Computed values

compound	symmetry	system	functional	remark	result	experiment
Hg6S5Se	C222	-	DFT (r2SCAN)	-	lowest optical phonon at the zone centre (negative if imaginary) 16.61 cm⁻¹	-
CuSnS3	R-3	-	r2SCAN+D3(BJ)	-	density of states within about 0.2 eV of the Fermi level 0.646 states/eV per atom	-
ZrTiS4Br4	C2	-	BEEF-vdW	-	lowest optical phonon at the zone centre (negative if imaginary) 60.59 cm⁻¹	-
MgAg2SiS4	I-42m	-	vdW-DF2	-	mean electron effective mass 0.21 electron masses	-
MgZnGeS4	I-4	-	PET-OMat-S+D3(BJ) (machine-learned potential)	-	volume 21.1 Å³ per atom	-
Ni8SnGe	C2/m	-	HSE03	doubtful	density of states within about 0.2 eV of the Fermi level 0.558 states/eV per atom	-
GaAl2Sb3	Cmc21	-	DFT (r2SCAN)	-	density 4.625 g/cm³; mean distance to the nearest neighbour 2.663 Å; lattice constant a 4.345 Å; lattice constant b 22.57 Å; lattice constant c 7.162 Å; mean distance from the Sb site to its 4 nearest neighbours 2.669 Å	-
Cu2GaAlO4	P-3m1	at 8 GPa	r2SCAN+D4	-	calculated band gap 1.87 eV	CuAl0.5Ga0.5O2 (alloy, R-3m) at ambient pressure: band gap = 2.84 eV (optical absorption)
cassiterite (tin dioxide)	-	-	PBEsol+U	-	volume 12.2 Å³ per atom	volume = 11.92 Å³/atom (diffraction)
Al4As3Bi	Amm2	on the lattice of Ga4As3Bi	DFT (PBEsol)	-	lowest optical phonon at the zone centre (negative if imaginary) 34.82 cm⁻¹	-
GdGa3O6	R3	+1.2% uniaxial strain along [0001]	DFT (PBEsol)	without LO-TO splitting	highest zone-center phonon frequency 660 cm⁻¹	-
PtN2O2	R-3m	-	MACE-MPA-0+D3(BJ) (machine-learned potential)	without LO-TO splitting	highest zone-center phonon frequency 2485 cm⁻¹	-